{"formula": "BaSi6N8O", "sg": "Imm2, #44", "case": "(001) in-plane biaxial strain of -3.6%", "xc": "PBEsol", "remark": "without LO-TO splitting", "highest-frequency Γ mode without LO–TO splitting [cm-1]": 1200}
{"formula": "2H-NbS2", "sg": "P6_3/mmc, #194", "case": "(0001) in-plane biaxial strain of +2.4%", "xc": "GW (G0W0 from PBE)", "calculated electronic band gap [eV]": 0.00, "experimental value": "unstrained NbS2 (P63/mmc): band gap 0 eV (a metal, no gap)"}
{"formula": "Fe5Ni", "sg": "P4/mmm", "case": "+1.5% uniaxial strain along [001]", "xc": "r²SCAN", "remark": "not the ground state", "magnetization M [μB per atom]": 2.41}
{"formula": "Na7NbO6", "sg": "R3, #146", "xc": "PBEsol", "remark": "without LO-TO splitting", "highest-frequency Γ mode without LO–TO splitting [cm-1]": 643}
{"formula": "Ga6P2AsSb3", "sg": "P3m1, #156", "case": "[0001] axis strained by +3.6%, remaining dimensions unchanged", "xc": "LC-ωPBE", "calculated electronic band gap [eV]": 4.24}
{"formula": "BeLiVO4", "sg": "I-4", "case": "+0.75% biaxial strain in the (100) plane", "xc": "r²SCAN", "cell length c [angstrom]": 7.687, "density [g/cm^3]": 2.796, "average distance from each atom to its closest neighbor [angstrom]": 1.699, "d_min(Li–first shell) [angstrom]": 2.042, "maximum first-shell bond length around lithium [angstrom]": 2.046, "strain perpendicular to the (100) plane [%]": -0.525}
{"formula": "CdSb2", "sg": "I4_122, #98", "case": "(110) in-plane biaxial strain of -0.75%", "xc": "PBEsol", "DOS within ~0.2 eV of EF [states/eV per atom]": 0.123, "elastic strain energy [meV per atom]": 0.867, "average of the two in-plane principal stresses (tension taken as positive) [GPa]": -0.624}
{"formula": "AuInS2", "sg": "P-4m2", "xc": "r²SCAN", "E_form [eV atom⁻¹]": -0.39}
{"formula": "TaSiP", "sg": "P4/nmm, #129", "case": "constrained to the TaSiAs lattice", "xc": "PBEsol", "intrinsic resistivity at 300 K [uOhm cm]": 48.4}
{"formula": "cubic KTaO3", "case": "initial space group: Pm-3m", "xc": "PET-OMAD-S (machine-learned potential)", "bulk modulus [GPa]": 193, "experimental value": "bulk modulus 235 GPa (cubic perovskite, adiabatic)"}
{"formula": "NbAl2", "sg": "P6/mmm, #191", "xc": "vdW-DF3-opt2", "lowest zone-center optical phonon frequency (negative if imaginary) [cm-1]": 111.0}
{"formula": "CaAg4P2", "sg": "Cmmm, #65", "case": "at 10 GPa", "xc": "rev-vdW-DF2", "DOS within ~0.2 eV of EF [states/eV per atom]": 0.240}
{"formula": "BaAg2SiTe3Se", "sg": "Cm, #8", "xc": "LDA", "remark": "doubtful: the gap is so narrow that the bands may be crossed or inverted", "calculated electronic band gap [eV]": 0.10}
{"formula": "NiGe3Se2Te2", "sg": "Cm, #8", "xc": "PBEsol", "remark": "without LO-TO splitting", "highest-frequency Γ mode without LO–TO splitting [cm-1]": 172}
{"formula": "C2I4S2", "sg": "P2_1/c, #14", "xc": "rVV10", "remark": "without LO-TO splitting", "highest-frequency Γ mode without LO–TO splitting [cm-1]": 731}
{"formula": "PtZn2Al", "sg": "P4/mmm, #123", "xc": "r2SCAN+SOC", "DOS within ~0.4 eV of EF [states/eV per atom]": 0.246}
{"formula": "ramsdellite TiO2", "xc": "vdW-DF3-opt1", "calculated minimum direct band gap [eV]": 2.719, "experimental value": "TiO2 (anatase, I41/amd): smallest direct gap 3.98 eV (experiment quoted from earlier work)"}
{"formula": "LaGaSi2", "sg": "P-3m1, #164", "xc": "HSE06", "calculated electronic band gap [eV]": 0.00}
{"formula": "Tl2MoO2S2", "sg": "C2/c, #15", "case": "constrained to the K2MoO2S2 lattice", "xc": "HSE06", "calculated minimum direct band gap [eV]": 2.818}
{"formula": "TiRhZn", "sg": "P-3m1, #164", "xc": "PBEsol", "E_form [eV atom⁻¹]": -0.59}
{"formula": "Mo3Pd", "sg": "Pm-3n, #223", "xc": "PBEsol", "remark": "without LO-TO splitting", "highest-frequency Γ mode without LO–TO splitting [cm-1]": 254}
{"formula": "ZrAuLi2", "sg": "Pmm2, #25", "xc": "WC", "E_form [eV atom⁻¹]": -0.19}
{"formula": "AuInTe4", "sg": "C2/m, #12", "xc": "SevenNet-0 (machine-learned potential)", "lowest zone-center optical phonon frequency (negative if imaginary) [cm-1]": -42.77}
{"formula": "BaZn2Al", "sg": "R-3m, #166", "xc": "PBEsol", "lowest zone-center optical phonon frequency (negative if imaginary) [cm-1]": 78.59, "ρph(300 K) in the ab plane [uOhm cm]": 30.40, "phonon resistivity ρph parallel to c at T = 300 K [uOhm cm]": 73.06, "electron-phonon mass enhancement parameter λ": 0.783, "electronic mean free path ℓ at 300 K [nm]": 4.008}